First-principles data

| compound | symmetry | case | experiment | method | remark | result |
|---|---|---|---|---|---|---|
| W2Mo5 | C2/m, No. 12 | - | - | DFT (PBE) | - | a 18.20 Å; unit-cell edge length b 4.475 Å; length of lattice vector c 2.749 Å; density 12.63 g cm⁻³; average nearest-neighbor distance ⟨dNN⟩ 2.741 Å; lattice angle β of the conventional cell 95.78 deg |
| rocksalt lead telluride (1 1 0) surface | Fm-3m, No. 225 | 9.3 Å thick film | PbTe (Fm-3m): ionisation energy 5 eV (sum of gap and electron affinity) | r2SCAN meta-GGA | - | IP 4.98 eV |
| Zn3SSeTe | P3m1, No. 156 | selenium-site antimony (site 1 of 2), substituted fraction x = 1/6 | - | DFT (PBE) | doubtful | M_tot per cell 0.087 Bohr magnetons; maximum local spin moment 0.014 Bohr magnetons |
| CuAlH4 (1 0 0) surface | Cmmm, No. 65 | 5.9 Å thick film | - | DFT (PBE) | - | CBM depth below vacuum 4.10 eV |
| SnGeSi4 | P3m1, No. 156 | silicon-site aluminum (next to 4 Si), substituted fraction x = 1/16 | - | DFT (PBE) | - | calculated largest spacing between adjacent energy levels near the Fermi level 0.216 eV; calculated electronic gap between occupied and empty levels 0.000 eV |
| K3BiO3 | P213, No. 198 | - | - | DFT (PBEsol) | - | polycrystalline shear modulus in the Voigt-Reuss-Hill approximation 9.98 GPa; Young's modulus (Voigt–Reuss–Hill average) 25.64 GPa; elastic tensor component C11 32.09 GPa; elastic tensor component C12 13.70 GPa |
| Hf3S4Se2 | P-3m1, No. 164 | neutral sulfur vacancy (site 2 of 2), 36-atom supercell | - | PBE+D3(BJ) | doubtful: the moment doesn't fit the electron count, so bands are partly filled on this k-mesh | M_tot per cell 1.224 Bohr magnetons; maximum local spin moment 0.159 Bohr magnetons |
| ZnAl6SiN8 | Pm, No. 6 | neutral nitrogen vacancy (site 5 of 6), 32-atom supercell | - | DFT (PBE) | - | M_tot per cell 1 Bohr magnetons; maximum local spin moment 0.073 Bohr magnetons |
| ScAl3O6 | R3, No. 146 | neutral oxygen vacancy (site 2 of 2), 40-atom cell, μi = μi(pure element) | - | r²SCAN+D3(BJ)-ATM | - | formation energy 7.27 eV |
| Hf3SeS5 | P31m | - | - | MS2 | doubtful: it includes the strain energy of another functional's geometry | E_form -1.59 eV/atom |
| NiS2O8 | R3, No. 146 | - | - | r2SCAN meta-GGA | doubtful: it includes the strain energy of another functional's geometry | E_form -1.07 eV/atom |
| TiCo2Hg (1 1 0) surface | Fm-3m, No. 225 | 8.6 Å thick film | - | RPBE | - | work function Φ 3.57 eV |
| potassium lutetium sulfide (KLuS2) | R-3m, No. 166 | potassium-site strontium, with 25% strontium | KLuS2 (R-3m): optical gap 4.03 eV (at room temperature, by photoluminescence excitation, on Eu-doped single-crystalline platelets) | DFT (PBE) | - | calculated largest spacing between adjacent energy levels near the Fermi level 2.062 eV; calculated electronic gap between occupied and empty levels 0.000 eV |
| Cd2SeTe | R3m, No. 160 | neutral cadmium vacancy (next to 1 Se and 3 Te), 32-atom supercell | - | DFT (PBE) | doubtful | calculated electronic gap between occupied and empty levels 0.000 eV |
| TiNbCN | I-4m2, No. 119 | neutral carbon vacancy (next to 2 Nb and 4 Ti), 32-atom cell, μi = μi(pure element) | - | PBE+D2 | doubtful: it includes the strain energy of another functional's geometry | formation energy 1.41 eV |
| PtCu2 (11-20) surface | P-3m1, No. 164 | 6.7 Å thick film | - | DFT-LDA | - | work function Φ 5.10 eV |